Task: estimate the GFN1-xTB (tight binding) result for TaMo3S8 (Imm2) (+1% uniaxial strain along [001]).
Answer: cell volume per atom 18 Å^3/atom

Q: What does DFT-PBEsol give for tetragonal ScHf2TaO8 (I-4, no. 82) (+3% biaxial strain in the (001) plane)?
A: The a is 5.159 Å, the unit cell dimension c is 10.13 Å, the D_calc is 8.757 g/cm³, the average nearest-neighbor distance ⟨dNN⟩ is 2.021 Å and the out-of-plane strain ε⊥ for the (001) orientation is -1.415 %.

Task: estimate the DFT-PBEsol result for TiNbAlC (P-3m1) (P-3m1 order with 17% unlike pairs).
Answer: formation energy -0.7 eV atom⁻¹

Task: estimate the DFT-PBE result for trigonal InScAl2N4 (P3m1, no. 156) (at 6 GPa) (remark: without LO-TO splitting).
Answer: highest phonon wavenumber at q = 0 (without LO–TO splitting) 767 cm-1

Q: What does DFT-PBE give for monoclinic MnCoOS (Cm, no. 8)?
A: The net magnetization is 0.0 μB per atom.

Q: What does DFT-PBEsol give for monoclinic TaNbBi2 (Pc, no. 7)?
A: The theoretical Eg is 0.0 eV.

Task: estimate the SevenNet-l3i5 (machine-learned potential) result for hexagonal MgO (P63mc, no. 186).
Answer: modulus of rigidity (Hill average) 46.93 GPa, isotropic Young's modulus in the Voigt–Reuss–Hill (VRH) scheme 124.0 GPa, C11 183.8 GPa, C12 96.86 GPa, C13 71.02 GPa and C33 193.4 GPa
Experiment gives MgO (cubic, Fm-3m) a Young's modulus of 320 GPa. Experiment gives MgO (periclase, Fm-3m) a shear modulus of 131 GPa (298 K, isotropic aggregate (VRH)).

Q: What does HSE06@PBE give for wurtzite SiC (+2.4% uniaxial strain along [1-100])?
A: The theoretical direct gap Eg,dir is 4.863 eV.
Experiment gives unstrained SiC (cubic, F-43m) a smallest direct gap of 6.0 eV (300 K).

Q: What does CHGNet 0.3.0 (machine-learned potential) give for FeB-type TiB (+3% biaxial strain in the (100) plane, other dimensions held)?
A: The strain energy is 23.44 meV per atom and the average in-plane stress (tensile positive) is 11.00 GPa.

Q: What does MACE-MPA-0 (machine-learned potential) give for Ir2Co5Ni (C2/m) (+1.6% uniaxial strain along [100])?
A: The cell volume per atom is 12 Å^3/atom.

Q: What does PET-OMat-S (machine-learned potential) give for Nb3TaO8 (C222) (-1% biaxial strain in the (100) plane)?
A: The strain energy is 1.452 meV per atom and the average in-plane stress (tensile positive) is -1.950 GPa.

Task: estimate the DFT-HSE06 result for tetragonal SnSi7 (P-4m2, no. 115).
Answer: theoretical direct gap Eg,dir 0.984 eV

Task: estimate the rSCAN result for an isolated sheet of C (+3% biaxial strain in its plane).
Answer: strain energy 56.08 meV per atom and average in-plane stress σ2D (+ tensile, − compressive) 11.40 N/m

Task: estimate the SevenNet-l3i5 (machine-learned potential) result for GaAlP2 (P3m1) (-2.4% biaxial strain in the (11-20) plane).
Answer: strain energy 11.96 meV per atom and average in-plane stress (tensile positive) -3.845 GPa

Task: estimate the PBE0 result for zinc-blende GaAs (F-43m, no. 216).
Answer: theoretical direct gap Eg,dir 1.450 eV
When it is measured, the band gap is 1.42 eV (zincblende, 300 K, spectroscopic ellipsometry).

Task: estimate the DFT-r2SCAN result for hexagonal Pt6GeSi2 (P-6, no. 174) (+2% uniaxial strain along [0001], other dimensions held).
Answer: N(E) within ~0.2 eV of EF 0.205 states/eV per atom, strain energy 4.004 meV per atom and applied uniaxial stress (σ > 0 for tension) 4.305 GPa

Task: estimate the PBE0 result for spinel CdIn2O4 (Fd-3m, no. 227) (+2.25% biaxial strain in the (110) plane).
Answer: theoretical Eg 2.8 eV

Q: What does DFT-PBEsol give for monoclinic HfZr2TiO8 (Pm, no. 6) (+3.6% uniaxial strain along [100])?
A: The cell volume per atom is 20 Å^3/atom.

Task: estimate the DFT-PBE result for rhombohedral Ti4WC5 (R-3m, no. 166) (-0.8% biaxial strain in the (0001) plane).
Answer: out-of-plane strain ε⊥ for the (0001) orientation 0.474 %

Q: What does DFT-PBE give for orthorhombic Ba2Ta2O7 (Imma, no. 74) (+0.75% biaxial strain in the (010) plane)?
A: The strain energy is 1.075 meV per atom and the average in-plane stress (tensile positive) is 1.716 GPa.

Q: What does DFT-PBE give for orthorhombic GeHf2O6 (C222, no. 21)?
A: The a is 6.074 Å, the unit-cell parameter b is 10.19 Å, the unit cell dimension c is 6.570 Å, the D_calc is 4.292 g/cm³, the average nearest-neighbor distance ⟨dNN⟩ is 1.852 Å and the shortest Ge–X distance (X in the first shell) is 1.768 Å.

Q: What does DFT-r2SCAN give for AgSbSSe (R3m)?
A: The theoretical Eg is 0.9 eV.

Q: What does PW91 give for BiRuO3 (R3c) (-3.6% biaxial strain in the (0001) plane)?
A: The N(E) within ~0.2 eV of EF is 0.789 states/eV per atom.

Q: What does optB88-vdW give for trigonal Se (P3121) (remark: doubtful: it relaxed to a cell whose proportions differ from the given one's by over 8%)?
A: The C33 is 90.48 GPa, the C44 is 35.83 GPa and the Voigt-Reuss-Hill Poisson ratio ν_VRH is 0.257.
Measurements on it find a C33 of 76.1 GPa (trigonal, single crystal, 298 K), a C44 of 18.3 GPa (at room temperature, on a single crystal) and a Poisson's ratio of 0.27.